First-principles data

Formula & Symmetry & Case & Theory & Remark & Highest optical phonon frequency at Γ [cm⁻¹] & experiment \\
\hline
strontium dioxide & C2/c & -0.75% isotropic strain within the (001) plane & DFT-PBEsol & without LO-TO splitting & 895 & unstrained SrO2 (I4/mmm): highest zone-centre phonon 865 cm⁻¹ (powder, Raman) \\
Sb4Se4BrCl3 & P3m1 & - & MACE-MPA-0+D3(BJ) (machine-learned potential) & without LO-TO splitting & 216 & - \\